First-principles data

Formula	Space group	System	Method	Remark	Result	measured
L13 Pt3Cu	-	neutral Cu antisite on the Pt site (Cu_Pt) (next to 4 Cu and 8 Pt), Cu-rich limit, 32-atom supercell	HSE06	doubtful: it includes the strain energy of another functional's geometry	defect formation energy -0.18 eV	-
Sr2CoPtO6	I4/m	(100) surface, 7.9 Å film	HSE06	doubtful: it includes the strain energy of another functional's geometry	surface energy 0.89 J/m^2	-
Mg1 Pb1 Se2	R3m	-	r2SCAN	-	mean atomic volume 25.0 Å³/atom	-
clinopyroxene MgGeO3	C2/c	-	RS-DDH	-	calculated largest energy gap near the Fermi level 5.967 eV; calculated HOMO-LUMO energy gap ΔE_HL 5.967 eV	MgGeO3 (Pbca): optical gap 5.68 eV (polycrystal, 295 K, diffuse reflectance)
As2 Cu3 K2 Rb1	R-3m	Sn atom occupying an As lattice site (Sn_As), on 1 of 8 sublattice sites	PBEsol	-	substitutional energy 1.85 eV	-
HfPd2Ag	P4/mmm	-	HISS	-	average DOS within approximately ±0.4 eV of the Fermi level 0.257 states/eV per atom	-
Rh5 Sn3	Cmmm	Sb atom occupying a Sn lattice site (Sb_Sn) (8-fold site), on 1 of 12 sublattice sites	HSE06	-	average DOS within approximately ±0.4 eV of the Fermi level 0.335 states/eV per atom	-
HfZrTaSe6	-	neutral Ta-on-Hf antisite in a sheet, 36-atom cell, from the pure elements	LDA	-	defect formation energy 1.75 eV	-
Co2 Ru5	R-3m	-	PBEsol	-	lattice parameter a 2.635 Å; cell length c 44.30 Å	-
Au5 In2	C2/c	-	SevenNet-0 (machine-learned potential)	-	formation energy per atom -0.15 eV per atom	-
B2 Co1 N2 Ni1 Y2	P-4m2	-	PBEsol+DMFT	-	largest persistent d-electron local moment in the paramagnet 0.117 Bohr magnetons; largest instantaneous d-shell magnetic moment 1.425 Bohr magnetons	-
La1 N1 Ru2 Si2	I4/mmm	(100) surface plane, thickness t = 6.1 Å	SevenNet-l3i5 (machine-learned potential)	-	surface energy 1.75 J/m^2	-
Fe1 Sc1 Zr2	Pnma	(100) surface plane, thickness t = 9.4 Å	r2SCAN	-	average distance from each atom to its closest neighbor 2.475 Å; film thickness t from the outermost nuclear positions 8.536 Å; minimum nearest-neighbour distance 2.414 Å	-
In1 Sb1 Sn2 Te5	Cmc21	2D form, 2L	vdW-DF-C09	-	calculated minimum direct energy gap 0.784 eV	-
CaSnN2	R-3m	-	r2SCAN	-	mean atomic volume 13.1 Å³/atom	-
Bi2 S2 Se1	-	As atom occupying a Se lattice site (As_Se) in a sheet, on 1 of 7 sublattice sites	r2SCAN+D4	-	work function 6.36 eV	-
Al2 As5 Ga5 Sb2	Cm	neutral Sb vacancy (V_Sb) (next to 3 Al and 1 Ga), 42-atom simulation cell	HSEsol	doubtful: the moment doesn't fit the electron count, so bands are partly filled on this k-mesh	calculated HOMO-LUMO energy gap ΔE_HL 0.000 eV; total spin moment per cell 0.500 Bohr magnetons; maximum atom-resolved spin moment 0.062 Bohr magnetons	-
F3 Tl1	Pnma	-	r2SCAN	-	mean atomic volume 12.5 Å³/atom	volume 12.40 Å³/atom (diffraction)
NbWMo2C2	P21	(001) surface, 18.2 Å film	HSE06	doubtful: it includes the strain energy of another functional's geometry	surface energy 3.48 J/m^2	-
ScSnO2	R-3m	-	PBEsol	-	bulk modulus B_0 126 GPa	-
Co1 Cu1 Ru1	-	slab model of the (10-10) surface, thickness ≈ 9 Å, Ni substituted for the outermost Cu	r2SCAN	-	net magnetic moment μ 0.97 μ_B/atom	-
Cd1 Cs2 Ge1 O1 S3	P1	-	MACE-MPA-0 (machine-learned potential)	-	Voigt–Reuss–Hill shear modulus 8.12 GPa; Young's modulus (Voigt–Reuss–Hill average) 21.88 GPa; Γ-point frequency of the computational cell's topmost phonon branch 653.1 cm^-1; Voigt-Reuss-Hill Poisson ratio ν_VRH 0.347; polycrystalline longitudinal sound velocity 2.969 km/s; polycrystalline transverse sound velocity 1.437 km/s	-
MnNi3Ga	C2/c	(001) surface, 8.2 Å film	PBEsol	-	work function 4.91 eV	-
Ag2 Mg13	P-1	Pb atom occupying an Ag lattice site (Pb_Ag), on 1 of 6 sublattice sites	r2SCAN	-	lattice parameter a 5.832 Å; unit-cell parameter b 7.742 Å; cell length c 7.938 Å; average bond length at the dopant site (9 nearest neighbors) 3.102 Å; relative variation of the volume per atom 1.462 %	-